Calculated properties

Ba6InMg2 (Fmmm, #69)
functional: PET-MAD-S 1.6 (machine-learned potential)
bulk modulus K: 13 GPa

SrGa2B2O7 (Cmcm), neutral Ga interstitial, 48-atom cell
functional: r2SCAN
total magnetic moment per cell: 1 Bohr magnetons
largest on-site spin moment: 0.137 Bohr magnetons

HfMgSc14 (P4/mmm, #123), neutral Sc_i, supercell size: 32 atoms
functional: r2SCAN
D(E) averaged from about 0.4 eV below to about 0.4 eV above EF: 1.421 states/eV per atom

AlTi2 (P63/mmc, #194), (10-10) facet, 7.8 Å thick
functional: LDA
D(E) averaged from about 0.2 eV below to about 0.2 eV above EF: 1.667 states/eV per atom

WCr (P4/nmm)
functional: r2SCAN
calculated band gap Eg: 0.0 eV

GaLa3 (P63/mmc, #194), Al_Ga, 1 out of 6
functional: MACE-MPA-0 (machine-learned potential)
substitution energy: 0.3 eV

BaPtZnIn (R3m), Fe substituting for Pt, 1 in 8
functional: r²SCAN+rVV10
D(E) averaged from about 0.4 eV below to about 0.4 eV above EF: 0.535 states/eV per atom
spin polarization P close to the Fermi level: -7.45 %
total magnetic moment per cell: 2.631 Bohr magnetons
largest on-site spin moment: 2.895 Bohr magnetons

C8GeSiTi4W2 (Cm, #8)
functional: OFR2
D(E) averaged from about 0.4 eV below to about 0.4 eV above EF: 0.308 states/eV per atom

CaCu6Sb4 (P3, #143)
functional: r²SCAN+SOC
D(E) averaged from about 0.4 eV below to about 0.4 eV above EF: 0.357 states/eV per atom

Ag2Cu2EuGe4Sr (C222, #21)
functional: PBEsol
bulk modulus K: 82 GPa

Cl6MgMn2 (C2/m, #12), neutral V_Cl (next to 1 Mg and 2 Mn), pure-element reservoirs, 36-atom supercell
functional: r²SCAN+rVV10
remark: not the ground state
energy of formation: 4.8 eV

Ti4VIr3 (I4/mmm)
functional: PBEsol
mean atomic volume: 14 Å³ per atom

thortveitite-type Lu2O7Si2
functional: r2SCAN
mean atomic volume: 13 Å³ per atom
lab value: volume 12.51 Å³/atom (293 K, diffraction)

Pd2V, slab cut parallel to the (100) plane, thickness ~12 Å, Pt replacing the outermost Pd atoms
functional: HSE06
work function: 4.7 eV

Ca2Rh2Sb (C2/c, #15), (100) facet, 9.6 Å thick
functional: HSE06
remark: doubtful: it includes the strain energy of another functional's geometry
surface energy σ: 1.1 J m-2

Co2Se2Tl (I4/mmm, #139), (101) facet, 7.3 Å thick
functional: SevenNet-l3i5 (machine-learned potential)
surface energy σ: 0.3 J m-2

AgPd2Te4 (I41/amd, #141), Se_Te, 1 out of 16
functional: LDA
D(E) averaged from about 0.4 eV below to about 0.4 eV above EF: 0.569 states/eV per atom

Al3CuRu (I4mm, #107), (110) facet, 4.4 Å thick
functional: r2SCAN
work function: 4.6 eV

SrSiAs2 (I-42d), (110) surface, 10.1 Å film
functional: N12-SX
electron affinity (EA): 2.6 eV

Al4Co3Cu (P2/m, #10), (110) facet, 6.9 Å thick
functional: HSE06
work function: 4.6 eV

Cl4HgIn2Pb (C2/m, #12)
functional: PET-OMat-S (machine-learned potential)
formation energy per atom: -1.0 eV per atom

NiPt7Zr (Fmm2, #42)
functional: PBEsol+DMFT
highest long-lived on-site d-electron moment in the paramagnetic (PM) phase: 0.477 Bohr magnetons
largest instantaneous d-electron local moment: 1.052 Bohr magnetons
mass enhancement factor: 1.448

BaIn2Mg2Sr2 (R-3m, #166), (11-20) facet, 10.4 Å thick
functional: r2SCAN
D(E) averaged from about 0.2 eV below to about 0.2 eV above EF: 0.588 states/eV per atom

Hg2S2Te3Zn3 (Imm2, #44), (100) facet, 8.4 Å thick
functional: r2SCAN
electron affinity (EA): 4.2 eV

KRuO4 (I41/a), (001) surface, 12.6 Å film
functional: HSE06
remark: doubtful
calculated band gap Eg: 1.3 eV

AlCu2Pt4Ru (P4/mmm, #123), neutral Al_Cu (next to 8 Pt and 4 Ru), supercell size: 32 atoms
functional: HSE06
D(E) averaged from about 0.4 eV below to about 0.4 eV above EF: 0.492 states/eV per atom

Ca9Bi3N2 (P-3m1), neutral C interstitial, 28-atom cell
functional: PBEsol
remark: doubtful: the average over energy may be far from the value at the Fermi level itself, and can even change the other way
D(E) averaged from about 0.4 eV below to about 0.4 eV above EF: 0.184 states/eV per atom

Co2Cu6Ni5Pt3 (P1, #1)
functional: MACE-MPA-0 (machine-learned potential)
shear modulus (VRH average): 71.77 GPa
VRH Young's modulus: 189.5 GPa
maximum zone-centre vibrational frequency of the computational cell: 242.4 1/cm
ΔH_mix relative to CoNi4Cu3 (Cm) and CoPt4Cu3 (Cm): -14.47 meV per atom
Hill-averaged Poisson ratio: 0.320
longitudinal sound velocity vl (polycrystalline): 4.842 km s⁻¹

Ni2Se3 (R-3c)
functional: optB86b-vdW
D(E) averaged from about 0.4 eV below to about 0.4 eV above EF: 0.602 states/eV per atom

cubic LaMn7O12, Ge_Mn (4-fold site), 1 out of 14
functional: PBEsol+DMFT
highest long-lived on-site d-electron moment in the paramagnetic (PM) phase: 3.978 Bohr magnetons
largest instantaneous d-electron local moment: 4.093 Bohr magnetons

AgCl2Li (I-42d, #122)
functional: HSE06
calculated widest gap in the density of states around EF: 4.110 eV
calculated gap between the highest occupied and lowest unoccupied levels: 4.110 eV

Pb2SeSn2Te3 (P1, #1)
functional: r2SCAN
calculated widest gap in the density of states around EF: 0.389 eV
calculated gap between the highest occupied and lowest unoccupied levels: 0.389 eV